Simulation summary

La$_{9}$Si$_{6}$O$_{26}$ (P3) by DFT-r2SCAN -> volume per atom 14 Å³ per atom
YNiZn11 (C2/m) by DFT-r2SCAN -> volume per atom 15 Å³ per atom
ordered Hf$_{0.75}$Zr$_{0.25}$Ni (Pmm2) by DFT-r2SCAN -> volume per atom 16 Å³ per atom
rock-salt zirconium monophosphide by DFT-r2SCAN -> volume per atom 19 Å³ per atom [observed: volume = 18.30 Å³/atom (diffraction)]
LaCoAl (P4/nmm) by DFT-r2SCAN -> volume per atom 21 Å³ per atom
Pd$_{37}$Se$_{30}$ (Pm$\bar{3}$m) by DFT-r2SCAN -> volume per atom 19 Å³ per atom
Ag$_{6}$MgF$_{12}$ (R$\bar{3}$) by DFT-r2SCAN -> volume per atom 14 Å³ per atom
MgTi$_{2}$O$_{4}$ (I4$_{1}$/a) by r²SCAN+U -> volume per atom 11 Å³ per atom
YTi$_{3}$TaN$_{5}$ (Pmmn) by DFT-PBEsol -> volume per atom 11 Å³ per atom
hexagonal La2O2S (P-3m1) by r²SCAN+rVV10 -> volume per atom 20 Å³ per atom [observed: volume = 19.70 Å³/atom (diffraction)]
thenardite-type silver(I) sulfate by DFT-r2SCAN -> volume per atom 14 Å³ per atom [observed: volume = 13.40 Å³/atom (diffraction)]
LiNbO3-type zinc metastannate (R3c) by DFT-r2SCAN -> volume per atom 11 Å³ per atom
TlRe$_{8}$Te$_{8}$Se$_{8}$Cl$_{31}$ (P1) by HSE06+D3 -> volume per atom 27 Å³ per atom
Cs4MgS3 (P-1) by DFT-r2SCAN -> volume per atom 35 Å³ per atom
Co$_{2}$MoAl (Fm$\bar{3}$m) by DFT-r2SCAN -> volume per atom 13 Å³ per atom
ZnBe$_{2}$S$_{3}$ (Cmc2$_{1}$) by r²SCAN+rVV10 -> volume per atom 16 Å³ per atom
ordered MoGe$_{0.75}$Si$_{1.25}$ (P4/nmm) by DFT-r2SCAN -> volume per atom 14 Å³ per atom
Ag$_{11}$V$_{4}$O$_{16}$ (P1) by r²SCAN+U -> volume per atom 15 Å³ per atom
LaAl$_{3}$Te$_{6}$ (P4/ncc) by r²SCAN+rVV10 -> volume per atom 33 Å³ per atom
SiAs$_{4}$Te$_{7}$ (P$\bar{3}$m1) by r²SCAN+rVV10 -> volume per atom 27 Å³ per atom
V$_{2}$NiPt$_{5}$ (P4/mmm) by DFT-r2SCAN -> volume per atom 14 Å³ per atom
CoTa3Se6 (P6322) by DFT-r2SCAN -> volume per atom 20 Å³ per atom
CsAu$_{4}$Sb$_{12}$ (Im$\bar{3}$) by DFT-r2SCAN -> volume per atom 28 Å³ per atom
Ti3TaC3N (Pm-3m) by DFT-r2SCAN -> volume per atom 10 Å³ per atom
BeGeN$_{2}$ (Pna2$_{1}$) by r²SCANh -> volume per atom 9 Å³ per atom
KCa2Ni2Os4P6 (I4/mmm) by DFT-r2SCAN -> volume per atom 17 Å³ per atom
Al$_{2}$TeSe$_{2}$ (I4$_{1}$md) by r²SCAN+rVV10 -> volume per atom 28 Å³ per atom
calcia (P6$_{3}$/mmc) by DFT-r2SCAN -> volume per atom 16 Å³ per atom [observed: CaO (Fm-3m): volume = 13.91 Å³/atom (diffraction)]
Li$_{15}$CuNi$_{4}$(PO$_{4}$)$_{8}$ (P1) by r²SCAN+U -> volume per atom 11 Å³ per atom
LiRuZnSb (F$\bar{4}$3m) by r²SCAN+rVV10 -> volume per atom 15 Å³ per atom
NaGaSi2O6 (C2/c) by DFT-r2SCAN -> volume per atom 10 Å³ per atom [observed: volume = 10.41 Å³/atom (190 K, diffraction)]
sillenite Bi$_{12}$GaO$_{20}$ by DFT-r2SCAN -> volume per atom 16 Å³ per atom